| Formula | Space group | Case | Functional | Result | expt. |
|---|---|---|---|---|---|
| SiC | P63mc | (0001) in-plane biaxial strain of +0.5% | PET-OMat-S (machine-learned potential) | energy relative to the unstrained structure 0.928 meV atom⁻¹; average in-plane stress (σxx + σyy)/2 (tensile > 0) 2.803 GPa | - |
| rock-salt PbSe | - | - | GFN1-xTB (tight binding) | average volume per atom 26 Å3/atom | volume = 28.45 Å³/atom (120 K, diffraction) |
| HfSeTe | - | 2D sheet | rSCAN | E_vac − E_CBM 4.8 eV | - |
| Au3Li | Pm-3m | - | PET-OMat-S (machine-learned potential) | average volume per atom 17 Å3/atom | volume = 15.68 Å³/atom (diffraction) |